Calculated properties

SnSi$_7$ (No. 38); DFT-HSE06; calculated E$_g$: 0.71 eV
Ti$_4$InAl (No. 187); rev-vdW-DF2; density of electronic states g(E) within roughly 0.2 eV on either side of the Fermi level: 1.186 states/eV per atom
Cu$_2$InN (No. 166); DFT-PBEsol; ρ$_{0λ}$ within the basal plane: 6.914 10⁻¹⁶ Ω m²; Voigt-Reuss-Hill Poisson ratio ν$_{VRH}$: 0.378; longitudinal sound speed in the polycrystalline material: 4.212 km s⁻¹; S-wave velocity of the polycrystalline material: 1.866 km s⁻¹; Θ$_D$ (elastic): 265.0 K
MnTe (manganese telluride) (No. 36), -2.4% (100) biaxial strain; DFT-r2SCAN; mean atomic volume: 30.8 Å3/atom; vs measured: unstrained MnTe (P63/mmc): volume = 24.89 Å³/atom (diffraction)
Ba$_2$SrZn$_3$O$_6$ (No. 5); HISS; S-wave velocity of the polycrystalline material: 2.647 km s⁻¹; Θ$_D$ (elastic): 350.2 K
ZnCd$_3$Te$_4$ (No. 160); SevenNet-0 (machine-learned potential) (remark: without LO-TO splitting); maximum zone-center phonon frequency (no LO-TO splitting): 157 1/cm
Y3Sc2AlN6 (P3m1); DFT-PBEsol; mass density: 5.285 g/cm^3; average nearest-neighbour interatomic distance: 2.289 Å; lattice parameter a: 3.267 Å; cell parameter along the c axis: 15.89 Å; mean distance between the aluminum site and the 6 closest atoms: 2.189 Å
NbRuZn (No. 194); DFT (LDA); mean atomic volume: 14.3 Å3/atom
Ta$_2$WMo (No. 123); PET-OMAD-S (machine-learned potential); enthalpy of formation: -0.12 eV per atom
CrB-type VB (Cmcm); vdW-DF3-opt2; density of electronic states g(E) within roughly 0.2 eV on either side of the Fermi level: 0.309 states/eV per atom; average Fermi velocity: 3.967 10⁵ m/s
Sc$_2$AsTe (No. 160); DFT-r2SCAN; resistivity ρ at 300 K: 41.4 μΩ cm
BeCd$_2$S$_3$ (No. 164); r²SCAN+D3(BJ)-ATM; mean atomic volume: 17.4 Å3/atom
Zn$_2$SSe (No. 156); PBE0; calculated E$_g$: 3.33 eV
CrRh$_2$ (No. 194), -1% (11$\bar{2}$0) biaxial strain; DFT (LDA); calculated E$_g$: 0.00 eV
Na$_2$Al$_2$Po$_3$Te (No. 42); DFT-r2SCAN; highest Γ-point phonon frequency of the simulation cell: 318.2 1/cm; mixing enthalpy with respect to I4/mcm NaAlPo$_2$ and I4/mcm NaAlTe$_2$: 2.250 meV atom⁻¹
MnRhPtIn (No. 216); AM05; density of electronic states g(E) within roughly 0.2 eV on either side of the Fermi level: 0.597 states/eV per atom; average Fermi velocity: 4.419 10⁵ m/s; spin polarization near the Fermi level: -21.90 %; maximum site-projected spin moment: 3.822 Bohr magnetons
hcp Au (P63/mmc); WC; density of electronic states g(E) within roughly 0.2 eV on either side of the Fermi level: 0.302 states/eV per atom
B$_2$AsSb (No. 160), -1.5% axial strain in the [1$\bar{1}$00] direction; SOGGA; elastic strain energy: 2.746 meV atom⁻¹; longitudinal stress in uniaxial tension (+) or compression (−): -3.731 GPa
La$_2$RuGaSb (No. 123); DFT-HSE06; calculated E$_g$: 0.00 eV
Sr$_2$CdSb$_2$ (No. 36), -0.5% axial strain in the [001] direction; DFT-r2SCAN; elastic strain energy: 0.070 meV atom⁻¹; longitudinal stress in uniaxial tension (+) or compression (−): -0.138 GPa
TiSe2 (R-3m); rVV10; density of electronic states g(E) within roughly 0.2 eV on either side of the Fermi level: 0.311 states/eV per atom; average Fermi velocity: 3.571 10⁵ m/s
Rh$_5$CuAl$_4$ (No. 123); DFT-PBEsol; mean atomic volume: 13.0 Å3/atom
SrCo2In2 (I4/mmm); DFT-PBEsol; enthalpy of formation: 0.04 eV per atom
Y$_2$Ir$_6$B (No. 225); DFT-r2SCAN; enthalpy of formation: -0.71 eV per atom